First-principles data

crystal; space group; method; remark; E_form [eV/atom]; experiment
Sn₃Cd₃Mg₂O₈; No. 99; r2SCAN+D3(BJ); doubtful: it includes the strain energy of another functional's geometry; -1.4; -
Sr4Cl5F3; P-43m; PET-MAD-S 1.6 (machine-learned potential); -; -3.2; -
ZrSSe; No. 156; PET-MAD-S 1.6+D3(BJ) (machine-learned potential); -; -1.7; -
Ga₃InMg₂O₈; No. 166; GGA-PBEsol; -; -2.2; -
ordered Nb₁.₅Ta₁.₅Al; No. 155; GGA-PBEsol; -; -0.1; -
In₂CdGeO₆; No. 187; r2SCAN+D3(BJ); doubtful: it includes the strain energy of another functional's geometry; -1.5; -
Pt₂VSc; No. 38; GGA-PBEsol; -; -0.7; -
CrTa₂C₂; No. 166; DFT-LDA; doubtful: it includes the strain energy of another functional's geometry; -0.3; -
Nb₂ZrBa₃O₉; No. 123; r2SCAN meta-GGA; -; -3.3; -
Ni₃Co₄NbSi₄; No. 6; r2SCAN meta-GGA; doubtful: it includes the strain energy of another functional's geometry; -0.3; -
GeC; No. 156; revTPSS; doubtful: it includes the strain energy of another functional's geometry; 0.3; -
AlFeCo₂; No. 225; SevenNet-l3i5 (machine-learned potential); -; -0.4; AlFeCo2 (alloy, Pm-3m): formation enthalpy -90 kJ/mol, or -0.2332 eV/atom (298 K, high-temperature direct synthesis calorimetry)
Sn₂NiCu₃Ag₂; No. 6; GGA-PBE; -; 0.0; -
AlIn₅Sb₆; No. 71; GGA-PBE; -; 0.1; -
Ga2Se2Te; R3m; vdW-DF2; doubtful: it includes the strain energy of another functional's geometry; -0.2; -
Ti2PbSnO6; Pmm2; GGA-PBEsol; -; -1.8; -
Ti₂YLaO₆; No. 6; GGA-PBE; -; -3.0; -
PtTeSe; No. 156; PBE+D3(BJ); -; -0.4; -
Bi₄SnEu₂K₄; No. 8; PBE+U; -; -0.5; -
GeSi3O8; C2; r2SCAN meta-GGA; doubtful: it includes the strain energy of another functional's geometry; -2.7; -
NiCo₃Fe₄; No. 25; GGA-PBEsol; -; 0.1; -
SnPbO₂; No. 129; rev-vdW-DF2; -; -1.3; -
B₁₂PbSn; No. 123; GGA-PBEsol; doubtful: it includes the strain energy of another functional's geometry; 0.2; -
TiZrBa₂O₆; No. 123; GGA-PBEsol; -; -3.3; -